Computed values

Calculations on RbKCl2 in P4/mmm with MS2 yield an average volume per atom of 34 A^3/atom.
With EAM (force field), we obtain for Cu3Ni in Pmmm an average volume per atom of 12 A^3/atom.
With PBE, we obtain for ordered Ga0.5Al0.5N in R-3m (-0.8% [0001] uniaxial strain) an average volume per atom of 9 A^3/atom.
With PBE, we obtain for delta′-niobium(III) nitride in P6_3/mmc an average volume per atom of 11 A^3/atom. Experiment gives it a volume of 10.55 Å³/atom (diffraction).
With MACE-MPA-0 (machine-learned potential), we obtain for rock-salt NbC in Fm-3m (+3% biaxial strain in the (001) plane) an average volume per atom of 12 A^3/atom. Measurements on unstrained NbC (Fm-3m) find a volume of 11.16 Å³/atom (diffraction).
Calculations on CuAu-ordered AlGaAs2 in P-4m2 with PBE yield an average volume per atom of 24 A^3/atom.
Calculations on B19 IrMo with PBE yield an average volume per atom of 15 A^3/atom. When it is measured, the volume is 14.64 Å³/atom (diffraction).
Calculations on face-centered cubic rhenium with PET-OMAD-S (machine-learned potential) yield an average volume per atom of 15 A^3/atom. In experiments on Re (P63/mmc), the volume is 14.71 Å³/atom (diffraction).
With PET-OMAD-S (machine-learned potential), we obtain for K4IF3 in Pm-3m an average volume per atom of 28 A^3/atom.
Calculations on LiNaO in F-43m with PET-OMAD-S (machine-learned potential) yield an average volume per atom of 11 A^3/atom.
With PBEsol+D3, we obtain for rhombohedral Sb in R-3m (at 1 GPa) an average volume per atom of 29 A^3/atom. Measurements on Sb (R-3m) at ambient pressure find a volume of 30.20 Å³/atom (diffraction).
Calculations on α-alane (aluminum trihydride) (+1.5% (0001) biaxial strain) with PET-OMat-S (machine-learned potential) yield an average volume per atom of 9 A^3/atom. Experimentally, unstrained AlH3 (Pnnm) has a volume of 9.52 Å³/atom (293 K, diffraction).
Calculations on rutile iridium(IV) oxide with LDA yield an average volume per atom of 10 A^3/atom. Experimentally, IrO2 (P42/mnm) has a volume of 10.68 Å³/atom (diffraction).
Calculations on face-centered cubic elemental lithium with r2SCAN yield an average volume per atom of 21 A^3/atom. When it is measured, the volume is 21.35 Å³/atom (diffraction).
Calculations on Cu2ScY in Fm-3m with PBEsol yield an average volume per atom of 18 A^3/atom.
With LDA, we obtain for ScAl3N4 in P3m1 an average volume per atom of 11 A^3/atom.
With revPBE+D3(BJ), we obtain for zinc silicon nitride in R3m (-4.5% (0001) biaxial strain) an average volume per atom of 10 A^3/atom.
With PBEsol, we obtain for RuTiCN in P4/mmm an average volume per atom of 10 A^3/atom.
Calculations on YNaSe2 in R-3m (-2.4% (0001) biaxial strain) with PBE yield an average volume per atom of 25 A^3/atom.
With LAK, we obtain for Pb3NBi in Pm-3m an average volume per atom of 29 A^3/atom.
With PBEsol, we obtain for zinc blende copper monochloride in F-43m an average volume per atom of 18 A^3/atom. Experimentally, CuCl (F-43m) has a volume of 19.90 Å³/atom (diffraction).
Calculations on LaGeSi in P6_3/mmc with PBE yield an average volume per atom of 23 A^3/atom.
Calculations on Be2CaAs2 in P-3m1 with PET-OMAD-S (machine-learned potential) yield an average volume per atom of 17 A^3/atom.
With PBE+D4, we obtain for fcc calcium metal in Fm-3m an average volume per atom of 42 A^3/atom. In the lab, Ca (Fm-3m) shows a volume of 43.93 Å³/atom (298 K, diffraction).
Calculations on ordered Ta0.5Nb0.5N in Pmm2 with PBE yield an average volume per atom of 11 A^3/atom.
With PBEsol, we obtain for K2NiF4-type dibarium stannate (at a pressure of 4.5 GPa) an average volume per atom of 16 A^3/atom. When Ba2SnO4 (I4/mmm) at ambient pressure is measured, the volume is 16.17 Å³/atom (diffraction).
With PBEsol, we obtain for Al2PSb in R-3m an average volume per atom of 19 A^3/atom.
Calculations on Pt2Si3 in P-3m1 with PET-OMAD-S (machine-learned potential) yield an average volume per atom of 16 A^3/atom.
With PET-OMat-S (machine-learned potential), we obtain for SnAgPd2 in P-6m2 an average volume per atom of 20 A^3/atom.
With PET-OMAD-S (machine-learned potential), we obtain for defect chalcopyrite cadmium gallium telluride an average volume per atom of 31 A^3/atom. Experiment gives it a volume of 31.32 Å³/atom (diffraction).
Calculations on aluminium nitride (+2.4% (0001) biaxial strain) with PBEsol yield an average volume per atom of 11 A^3/atom. Experimentally, unstrained AlN (P63mc) has a volume of 10.43 Å³/atom (diffraction).
Calculations on B3 beryllium telluride with PBEsol yield an average volume per atom of 22 A^3/atom.